Simulation summary

According to PET-OMat-S (machine-learned potential), tetragonal VNi₆In (P4/mmm, #123) has a lowest optical phonon at the zone centre (negative if imaginary) of 112.7 cm⁻¹.
At the GGA-PBEsol level, tetragonal YCuOSe (P4/nmm, #129) shows a static permittivity of 19.4.
According to SevenNet-0 (machine-learned potential), rhombohedral Ti₂Pt₂GeSi (R3m, #160) has an energy of formation of -0.93 eV per atom.
According to DD-r2SCANH, triclinic Cd₆Se₂TeS₃ (P1, #1) has a computed smallest direct gap of 1.868 eV.
At the HSE12+SOC level, Ba2Sr2Bi2O (I4/mmm) shows a hole mass (harmonic mean over directions) of 0.187 m_e, a shear modulus (Hill average) of 22.62 GPa, a Young's modulus (Hill average) of 56.41 GPa, an elastic constant C11 of 76.29 GPa, an elastic constant C12 of 17.23 GPa and an elastic constant C13 of 22.78 GPa.
At the GGA-PBEsol level, rhombohedral Ba₂PdSe (R3̄m, #166) shows a hole mass (harmonic mean over directions) of 0.332 m_e, a shear modulus (Hill average) of 17.93 GPa, a Young's modulus (Hill average) of 46.17 GPa, an elastic constant C11 of 58.25 GPa and an elastic constant C12 of 21.17 GPa.
At the PET-OMat-S (machine-learned potential) level, NbPd2 (Immm) (remark: without LO-TO splitting) shows a top optical phonon of 186 cm⁻¹.
According to MACE-MPA-0+D3(BJ) (machine-learned potential), HfSiO4 (I41/amd) has a volume of 10.8 Å³ per atom. In the lab, it shows a volume of 10.73 Å³/atom (diffraction).
At the PET-OMat-S (machine-learned potential) level, LaRuNi (Imma) shows a bulk modulus of 115 GPa.
According to GGA-PBEsol, trigonal NaInS₂ (P3m1, #156) (remark: doubtful) has a lowest optical phonon at the zone centre (negative if imaginary) of 98.62 cm⁻¹.
According to sX-LDA, WZ InAs (-4.5% (0001) biaxial strain) (remark: doubtful: the gap is so narrow that the bands may be crossed or inverted) has a computed band gap of 0.09 eV. As measured, InAs (wurtzite, P63mc) has a band gap of 0.48 eV (nanostructure, 10 K, polarized photocurrent spectroscopy).
At the r2SCAN+D3(BJ) level, rhombohedral ordered InSe₀.₇₅S₀.₂₅ (R3m, #160) (+1% strain along [112̄0], no Poisson relaxation) shows an energy relative to the unstrained cell of 0.647 meV/atom and a uniaxial stress, positive in tension of 0.715 GPa.
According to SOGGA, trigonal RbHgInF₆ (P312, #149) (same cell size and shape as RbHgScF₆) has a mean electronic relative permittivity of 2.248, a long-wavelength refractive index (mean over directions) of 1.499 and a birefringence (extraordinary less ordinary index) of -0.105.
According to GGA-PBEsol, KCuInGaTe4 (I-4) (remark: without LO-TO splitting) has a top optical phonon of 212 cm⁻¹.
According to GGA-PBEsol, Al5Bi2As2Sb (R3m) (remark: without LO-TO splitting) has a top optical phonon of 344 cm⁻¹.
At the PET-OMat-S (machine-learned potential) level, rhombohedral Sn₂AsS (R3̄m, #166) (-3.6% strain along [112̄0], no Poisson relaxation) (remark: without LO-TO splitting) shows a top optical phonon of 169 cm⁻¹.
At the GGA-PBEsol level, orthorhombic Cu₂CdSnS₂Se₂ (Fmm2, #42) shows a lowest optical phonon at the zone centre (negative if imaginary) of 49.62 cm⁻¹.
At the DSH level, monoclinic ordered Na₁.₂₅Li₀.₇₅S (Pm, #6) shows a computed band gap of 4.76 eV.
At the DFT-LDA level, cubic VRuIrGa (F4̄3m, #216) shows an elastic Debye temperature of 308.8 K.
According to r2SCAN+SOC, ScMoN3 (Pmc21) has a mean electron mass of 0.79 electron masses.
According to r2SCAN meta-GGA, cubic Co₃PtN (Pm3̄m, #221) has a density of states within about 0.2 eV of the Fermi level of 0.772 states/eV per atom, a spin polarisation near the Fermi level of -80.55 % and a largest spin moment on one atom of 1.758 μB.
At the HISS level, monoclinic SrSb₃ (C2/m, #12) shows a volume of 33.9 Å³ per atom.
According to vdW-DF-cx, NaCaLuF6 (P3) has a computed smallest direct gap of 7.590 eV.
At the GGA-PBEsol level, trigonal Zr₄Si₂CN (P3̄m1, #164) shows a density of states within about 0.2 eV of the Fermi level of 0.361 states/eV per atom, a shear modulus (Hill average) of 101.6 GPa, a Young's modulus (Hill average) of 254.2 GPa, an elastic constant C11 of 273.8 GPa, an elastic constant C12 of 98.82 GPa and an elastic constant C13 of 122.6 GPa.